First-principles data

- α-cristobalite SiO2 (P41212): PBE0@PBE calculated E_gap 8.09 eV; vs measured: SiO2 (amorphous): band gap 8.8 eV (photoconductivity threshold taken as the gap)
- spinel silicon nitride, neutral N vacancy, 28-site supercell: WC (remark: doubtful) calculated max. energy gap near E_F 1.370 eV; vs measured: undoped Si3N4 (c (cubic), Fd-3m): band gap 4.8 eV
- trigonal TiSiC₂ (P3m1), (112̄0) surface, 9.7 Å thick film: DFT (PBEsol) EA 3.36 eV
- Co (Fm-3m): DFT (PBE) near-Fermi-level density of states (DOS, window half-width ≈ 0.4 eV) 1.115 states/eV per atom, spin polarisation in the vicinity of the Fermi level -70.01 %, maximum site-projected spin moment 1.678 Bohr magnetons; vs measured: Co (cubic close-packed (fcc), nanocrystalline, Fm-3m): ordered moment 1.8 μB (film, 21.6 nm, for Co, 300 K, SQUID magnetometry)
- hexagonal Nb₄C₂PS (P6̄m2), (112̄0) surface, 8.3 Å thick film: DFT (PBE) vacuum work function 4.12 eV
- cubic Rh₂CaO₄ (Fd3̄m): DFT (PBE) density ρ 5.752 g/cm³, mean distance to the closest neighbouring atom 2.100 Å, a-axis lattice constant 8.945 Å, mean Ca–neighbor distance (4 nearest neighbors) 2.237 Å
- BaPd2As2 (P2/m): rSCAN near-Fermi-level density of states (DOS, window half-width ≈ 0.4 eV) 0.376 states/eV per atom
- tetragonal Al₂In₂NaK₃ (P4̄m2): DFT (PBEsol) near-Fermi-level density of states (DOS, window half-width ≈ 0.4 eV) 0.202 states/eV per atom, mixing energy relative to Na₂InAl and K₂InAl in the F4̄3m structure 14.30 meV per atom
- Cu3Au-type Pt₃Sc, (111) surface, 4.6 Å thick film: DFT (PBE) calculated E_gap 0.00 eV
- rhombohedral Zn₃HgCdS₅ (R3m), (112̄0) surface, 5.9 Å thick film: r2SCAN meta-GGA (remark: doubtful: it includes the strain energy of another functional's geometry) E_surf 0.43 J m-2
- cubic Sn₂Ir (Fm3̄m), Sb replacing Sn, 6.25% Sb-doped: DFT (PBEsol) a-axis lattice constant 6.341 Å, average of the 4 shortest interatomic distances from the doping site 2.726 Å, relative change in volume per atom 0.154 %
- rhombohedral BiSbBr₆ (R3), two-dimensional (2D) nanosheet, thickness 1 layer: PBE+D3(BJ) EA 4.19 eV
- monoclinic Al₈Nb₂Ti (C2/m): PET-OMat-S (machine-learned potential) formation enthalpy -0.35 eV atom⁻¹
- A-type Lu2O3 (P-3m1), (0001) surface, 11.4 Å film: MACE-MPA-0+D3(BJ) (machine-learned potential) E_surf 1.05 J m-2
- rock salt hafnium nitride (Fm3̄m), (001) surface, 13.5 Å thick film: r2SCAN meta-GGA near-Fermi-level density of states (DOS, window half-width ≈ 0.2 eV) 0.269 states/eV per atom
- trigonal Ge₃SSeTe (P3m1): rev-vdW-DF2 CBM effective mass 0.33 mₑ